MoSeTe [R3m], +6.75% shear strain between [1-100] and [11-20] / PET-OMat-S+D3(BJ) (machine-learned potential) / lowest optical phonon at the zone centre (negative if imaginary): 136.3 cm⁻¹
Ge₂NBr, two-dimensional structure / HSE06@PBE / electron affinity: 3.92 eV
Fe3Co3S8 [R-3m], -1.5% biaxial strain in the (0001) plane / GGA-PBE / volume: 14.3 Å³/atom
LaCuOS [P4/nmm, tetragonal], under biaxial strain of +1% in the (001) plane / GGA-PBEsol / lattice constant a: 3.975 Å / lattice constant c: 8.288 Å / density: 6.352 g/cm³ / mean distance to the nearest neighbour: 2.366 Å / shortest distance from S to its first shell of neighbours: 2.386 Å / longest distance from S to its first shell of neighbours: 2.386 Å; vs experiment: unstrained LaCuOS (P4/nmm): a = 3.999, c = 8.53 Å (X-ray diffraction), density = 6.14 g/cm³ (measured density)
CuPt-ordered Ga2PAs [R3m], on the lattice of Al2PAs / HSEsol / computed smallest direct gap: 1.749 eV; vs experiment: GaP0.5As0.5 (alloy, F-43m): smallest direct gap = 2.04 eV (polycrystal, 1e+17 carriers per cm³, 300 K, electroreflectance)
PbGe₃Se₄ [Cm, monoclinic] / GGA-PBE / computed band gap: 0.18 eV
IrCo5 [Amm2] / SevenNet-l3i5 (machine-learned potential) / energy of formation: 0.01 eV/atom
LuAgZnP₂ (lutetium silver zinc phosphide) [P3m1, trigonal], -1% axial strain in the [0001] direction / SevenNet-0+D3(BJ) (machine-learned potential) / volume: 18.3 Å³/atom
rhombohedral perovskite KNbO₃ / revPBE / lowest optical phonon at the zone centre (negative if imaginary): 170.5 cm⁻¹
rock salt InN / r²SCAN / volume: 12.7 Å³/atom; vs experiment: InN (P63mc): volume = 15.39 Å³/atom (diffraction)
Be-Ru-Pt compound Be₂RuPt [P4/mmm, tetragonal] / PET-OMAD-S (machine-learned potential) (remark: without LO-TO splitting) / top optical phonon: 498 cm-1
HfTi₅N₆ (hafnium titanium nitride) [C2/m, monoclinic], -1.6% axial strain in the [100] direction / GGA-PBEsol / longest distance from N to its first shell of neighbours: 2.179 Å / mean transverse strain: 0.389 %
WVSe₄ (tungsten vanadium selenide) [P-6m2, hexagonal], -1.5% axial strain in the [1-100] direction / PBE+D3(BJ) / mean transverse strain: 0.293 %
PtTe (platinum telluride) [P6₃mc, hexagonal] / GGA-PBEsol / density: 10.37 g/cm³ / mean distance to the nearest neighbour: 2.574 Å / lattice constant a: 4.003 Å / lattice constant c: 7.443 Å / shortest distance from Pt to another atom: 2.574 Å
ordered AlSeCl₀.₅Br₀.₅ [Pmm2, orthorhombic] / PBE+D3(BJ) / hole mass (harmonic mean over directions): 0.466 m_e / shear modulus (Hill average): 23.98 GPa / Young's modulus (Hill average): 56.80 GPa / Poisson's ratio (Hill average): 0.184
Co2Ni3Si10 [Immm], +3% uniaxial strain along [100], other dimensions held / r²SCAN / computed band gap: 0.00 eV
Zn₂HfGeO₆ [R3, rhombohedral] / GGA-PBE / energy of formation: -2.07 eV/atom
HfTaTiO₆ (hafnium tantalum titanium oxide) [Imm2, orthorhombic] / LAK (remark: doubtful: it includes the strain energy of another functional's geometry) / energy of formation: -3.29 eV/atom
BaPbH4 [P-6m2] / LAK / computed band gap: 0.00 eV
AlBN₂ [P3m1, trigonal], under biaxial strain of -3% in the (0001) plane / GGA-PBEsol / strain normal to the (0001) plane: 0.884 %
Zr₅C₂N₃ [R-3m, rhombohedral], under biaxial strain of -1.2% in the (0001) plane / GGA-PBEsol / lattice constant a: 3.219 Å / lattice constant c: 40.13 Å / density: 7.225 g/cm³ / mean distance to the nearest neighbour: 2.279 Å / shortest distance from C to its first shell of neighbours: 2.278 Å / longest distance from C to its first shell of neighbours: 2.289 Å
CdZn₂Te₃ (cadmium zinc telluride) [C222₁, orthorhombic], under biaxial strain of +1.5% in the (100) plane / GLLB-SC / hole mass (harmonic mean over directions): 0.223 m_e
ordered AlAs₀.₇₅Sb₀.₂₅ [R3m, rhombohedral], under biaxial strain of +2% in the (0001) plane / GGA-PBE / volume: 25.9 Å³/atom
CrMnSeTe [P3m1, trigonal], using the CrFeSeTe cell parameters / PW91 / density of states within about 0.2 eV of the Fermi level: 0.852 states/eV per atom / mean Fermi velocity: 2.656 10⁵ m/s / spin polarisation near the Fermi level: -14.55 % / largest spin moment on one atom: 3.097 μB